Computed values

Task: estimate the PBEsol result for Co1 Ni4 Si10 (Immm) (under biaxial strain of +1% in the (010) plane).
Answer: unit-cell parameter a 3.835 Å, b 5.287 Å, c-axis length 19.15 Å, ρ 4.915 g/cc, mean nearest-neighbor separation 2.311 Å and minimum first-shell distance around Si 2.298 Å

Q: What does WC give for C3 N3 Nb2 Zr4 (P3m1) (remark: doubtful: it includes the strain energy of another functional's geometry)?
A: The formation energy from the elements is -1.44 eV atom⁻¹.

Task: estimate the SevenNet-0 (machine-learned potential) result for Cu2 Sc1 (P6/mmm) (under 3 GPa pressure) (remark: without LO-TO splitting).
Answer: maximum zone-center phonon frequency (no LO-TO splitting) 230 cm⁻¹

Task: estimate the GFN1-xTB (tight binding) result for O8 Ti3 Zr1 (P-4m2) (under 4 GPa pressure) (remark: doubtful).
Answer: m_h* (harmonic average over directions) 3.474 m₀

Q: What does r2SCAN give for Mo3 Te8 W1 (Pm)?
A: The average DOS within approximately ±0.4 eV of the Fermi level is 0.307 states/eV per atom.

Q: What does r²SCAN+rVV10 give for a sheet of FePS4 (on the lattice of NiPS4)?
A: The net magnetization is 0.17 μB per atom.

Q: What does PET-OMat-S (machine-learned potential) give for Ru2 Si1 (Pnma)?
A: The formation energy from the elements is -0.38 eV atom⁻¹.

Q: What does WC give for Ge1 Ni4 Si3 (Amm2) (under biaxial strain of +1.5% in the (001) plane)?
A: The average DOS within approximately ±0.2 eV of the Fermi level is 0.303 states/eV per atom.

Q: What does PBE+D3 give for SnTeClI (Cm) (remark: doubtful: it includes the strain energy of another functional's geometry)?
A: The formation energy from the elements is -0.44 eV atom⁻¹.

Task: estimate the PBEsol result for TaNbC (P2/m) (+1% biaxial strain in the (001) plane, other dimensions held).
Answer: average DOS within approximately ±0.2 eV of the Fermi level 0.308 states/eV per atom, elastic strain energy 4.576 meV atom⁻¹ and average in-plane stress (tensile positive) 5.824 GPa

Q: What does PBEsol give for Ag1 Al2 Cu4 Ni1 (R3m) (+0.8% [11-20] uniaxial strain)?
A: The atomic volume is 12.5 Å^3/atom.

Q: What does LDA (VWN) give for In1 Sb1 Se1 Te2 (R3m)?
A: The calculated E_g is 0.00 eV.

Q: What does PBEsol give for β-tridymite SiO2 (P6_3/mmc) (+2.4% [11-20] uniaxial strain)?
A: The calculated min. direct gap is 5.337 eV.
When unstrained SiO2 (P42/mnm) is measured, the optical gap is 8.75 eV (single crystal, 290 K, optical absorption threshold).

Q: What does PBE give for Ba2 O6 Sn1 Zr1 (Fm-3m) (keeping the Ba2TiSnO6 lattice)?
A: The m_h* (harmonic average over directions) is 1.112 m₀.

Task: estimate the PBEsol result for forsterite (Mg2SiO4) (under 1.5 GPa pressure) (remark: without LO-TO splitting).
Answer: maximum zone-center phonon frequency (no LO-TO splitting) 973 cm⁻¹
Measurements on Mg2SiO4 (Pnma) at ambient pressure find a highest zone-centre phonon of 987 cm⁻¹ (single crystal, infrared reflectivity).

Q: What does PBE give for Ge1 O4 Zr1 (P-4m2) (remark: doubtful: it includes the strain energy of another functional's geometry)?
A: The formation energy from the elements is -2.27 eV atom⁻¹.

Task: estimate the PBE result for Bi1 Ga1 O4 (P3_121) (under biaxial strain of -1.5% in the (0001) plane).
Answer: unit-cell parameter a 5.220 Å, c-axis length 12.63 Å, ρ 5.727 g/cc, mean nearest-neighbor separation 1.892 Å, minimum first-shell distance around Bi 2.026 Å and d_max from Bi to its first coordination shell 2.038 Å

Q: What does PBE give for Ge1 Mg2 O6 Zr1 (R3)?
A: The atomic volume is 10.9 Å^3/atom.

Task: estimate the PBEsol result for Bi1 Li2 Nb1 O6 (R-3).
Answer: electron band mass 0.73 m₀

Task: estimate the r2SCAN result for RbKFeO2 (P212121).
Answer: net magnetization 0.00 μB per atom

Task: estimate the r2SCAN result for Al1 N1.
Answer: ρ 3.271 g/cc, mean nearest-neighbor separation 1.888 Å, unit-cell parameter a 3.107 Å, c-axis length 4.978 Å and mean bond length between the Al site and its 4 nearest neighbours 1.891 Å
Experimentally, Al1 N1 (P63mc) has a density of 3.255 g/cm³ (ceramic, 98-99.8% purity) and a = 3.111, c = 4.979 Å (wurtzite).

Task: estimate the LAK result for Al1 Ga1 Ti2 (Pmmm) (biaxially strained by +2% in the (001) plane, cell otherwise fixed).
Answer: average DOS within approximately ±0.2 eV of the Fermi level 0.706 states/eV per atom

Q: What does MACE-MPA-0 (machine-learned potential) give for Hf1 Nb1 O4 (I4_1/a)?
A: The relative total energy (P-4m2 phase taken as zero) is 4.33 meV atom⁻¹.

Q: What does RPBE give for Hf1 Mn1 O6 Sr2 (P4/mmm) (under biaxial strain of -1.2% in the (001) plane) (remark: not the ground state; doubtful)?
A: The average DOS within approximately ±0.2 eV of the Fermi level is 0.117 states/eV per atom and the spin polarisation near the Fermi level is 74.02 %.